## Bi2MoO6 (C2/m)
r2SCAN+rVV10 results
atomic volume: 13.5 Å³ per atom
experiment: Bi2MoO6 (Pca21): volume 13.62 Å³/atom (diffraction)

## AgZnInTe3 (C2221), (3 1 0)-oriented surface
r2SCAN+rVV10 results
ionisation energy: 5.33 eV

## Zr5Se (C2/m), (10-1) surface
DFT-r2SCAN results
surface energy σ: 1.24 J/m2

## Ti7Sn4 (P63/mmc)
DFT-r2SCAN results
atomic volume: 19.1 Å³ per atom

## SnBr2F2 (C2/c)
r2SCAN+rVV10 results
atomic volume: 24.2 Å³ per atom

## Mg2PdGa3 (Cm)
DFT-r2SCAN results
shear modulus G: 25 GPa
elastic modulus (E): 67 GPa

## Tl3GeF7 (P4/mbm)
DFT-r2SCAN results
net magnetic moment μ: 0.00 Bohr magnetons per atom

## half-Heusler ScRhTe, (3 3 1)-oriented surface
DFT-r2SCAN results
remark: may be polar
surface energy σ: 1.27 J/m2

## Ti3NbC (C2/m)
r2SCAN, harmonic results
min. optical phonon freq. at Γ (DFT-r2SCAN, neg. if imag.): 105 cm⁻¹
highest zone-centre mode frequency from r²SCAN, neglecting LO–TO splitting: 641 cm⁻¹
lowest cell-doubling phonon frequency (r2SCAN, negative if imaginary): 72 cm⁻¹
wavenumber of the largest imaginary mode at the r²SCAN level (written as negative, 0 if absent): 0 cm⁻¹
maximum phonon frequency (r2SCAN): 641 cm⁻¹
average phonon frequency (r2SCAN): 272 cm⁻¹

## TiNbGaC (P-3m1)
DFT-r2SCAN results
net magnetic moment μ: 0.00 Bohr magnetons per atom

## Ti3SnO8 (Immm)
DFT-HSE06 results
electron complexity factor (HSE06): 1.5
me* (HSE06, lightest direction): 0.65 mₑ
me* (HSE06, heaviest direction): 5.58 mₑ
HSE06 minimum direct CB1–CB2 splitting near the CBM: 0.18 eV
assured HSE06 conduction-band complexity factor: 1.5
assured electron density-of-states effective mass (HSE06): 1.24 mₑ

## BaRhAs (P63/mmc)
r2SCAN+rVV10 results
shear modulus G: 23 GPa
elastic modulus (E): 63 GPa